Simulation summary

Within r²SCAN, La2Ni4AlSi3 [P-4m2] is found to have a worst-axis ρ0λ of 36.1 ×10⁻¹⁶ Ω m².

Cu3In2(PO4)4 [P2_1/c] was studied in r²SCAN, where its stiffness coefficient c46 equals -3.8 GPa.

Within HSE, Ca3Sb2Te2S4 [R-3m] is found to have a calculated bandgap of 1.54 eV.

Within r²SCAN, Y3MgAl2 [P4/mmm] is found to have a density of states at the Fermi level of 0.50 per eV per atom.

Within r2SCAN+rVV10, C13H20ClN3O2 [P-1] is found to have an effective electron mass at 21° to the a direction of 5.6 m₀ and an electron effective mass me* at 14° to [1−10] of 8.8 m₀.

LaTaSn [P4/nmm] was studied in r²SCAN, where its shear modulus equals 38.4 GPa, its Young's modulus E equals 99.2 GPa, its Poisson's ratio ν equals 0.29, its density equals 9.16 g/cc, its bulk modulus equals 79.2 GPa and its universal anisotropy equals 2.2.

Ba2CeInS5 [Cmc21] was studied in HSE, where its calculated smallest direct gap equals 2.28 eV.

Measurements on TmMgGa (P-62m) find a volume of 21.75 Å³/atom (diffraction). Within r²SCAN, TmMgGa [P-62m] is found to have a volume per atom of 21.6 Å³/atom.